crystal & symmetry & system & functional & remark & result & measured \\
\hline
GeBi$_2$STe$_3$ & - & 2D sheet & LDA & - & average distance from each atom to its closest neighbor 2.885 Å; thickness between the outermost atoms 10.52 Å; a-axis lattice constant 4.144 Å; mean bond length between the Bi site and its 6 nearest neighbours 3.023 Å & - \\
ordered Si$_{0.5}$Ge$_{0.5}$ & Cm, #8 & +1.2% biaxial strain in the (001) plane & PBEsol & - & a-axis lattice constant 13.19 Å; length of lattice vector b 3.979 Å; c 6.762 Å; ρ 3.836 g/cm3; average distance from each atom to its closest neighbor 2.401 Å; shortest Ge–neighbor distance in the first coordination shell 2.399 Å & - \\
cubic perovskite PbSnO3 & Pm-3m & started as Pm-3m & PBEsol & - & a-axis lattice constant 4.075 Å; ρ 9.174 g/cm3; average distance from each atom to its closest neighbor 2.206 Å; minimum pair distance r$_{min}$ around Pb sites 2.882 Å & PbSnO3 (phase not stated): density = 8.1 g/cm³ \\
Na$_2$MgSn & P6$_3$/mmc, #194 & +1% uniaxial strain along [0001] & PBEsol & - & a-axis lattice constant 5.016 Å; c 10.06 Å; ρ 2.864 g/cm3; average distance from each atom to its closest neighbor 3.104 Å; shortest Mg–neighbor distance in the first coordination shell 2.896 Å; longest Mg bond length in the first coordination shell 2.896 Å & unstrained Na2MgSn (P63/mmc): a = 5.049, c = 10.095 Å (single crystal, single-crystal X-ray diffraction) \\
As$_2$S$_3$ & - & 2D sheet, +2% uniaxial strain in its plane, at right angles to a shortest lattice vector, other dimensions held & PET-MAD-S 1.6 (machine-learned potential) & - & E$_{strained}$ − E$_{unstrained}$ 0.807 meV per atom; uniaxial stress as force per unit width (positive for tension) 0.240 N/m & - \\
hcp Re & P6$_3$/mmc, #194 & +1% biaxial strain in the (11-20) plane & PBE & doubtful & ⟨v$_F$⟩ 4.987 10⁵ m/s & - \\
WO3 & Pm-3m & - & rVV10 & doubtful & harmonic average of the effective mass of holes over crystal directions 1.774 mₑ & - \\
Sc2HfNbAg4 & Pmm2 & - & PBEsol & - & heat of formation -0.01 eV atom⁻¹ & - \\
Hg$_2$SO$_4$ & P2/c, #13 & -3% biaxial strain in the (001) plane & r2SCAN+D3(BJ) & - & longest O bond length in the first coordination shell 1.509 Å; strain along the (001) plane normal 4.062 % & - \\
BaNi$_2$As$_2$ & C2/m, #12 & +2.4% biaxial strain in the (001) plane & PBE & - & electronic density of states near the Fermi level (within about 0.2 eV) 0.714 states/eV per atom & - \\
YAlN$_2$ & R3m, #160 & - & PET-OMat-S (machine-learned potential) & - & Hill shear modulus 42.85 GPa; VRH-averaged elastic modulus E 115.6 GPa; C11 197.9 GPa; C12 75.17 GPa; C13 83.85 GPa; C33 282.0 GPa & - \\
Ga$_3$AlN$_2$As$_2$ & P3m1, #156 & at 5 GPa & PBE & - & average volume per atom 16.4 Å3/atom & - \\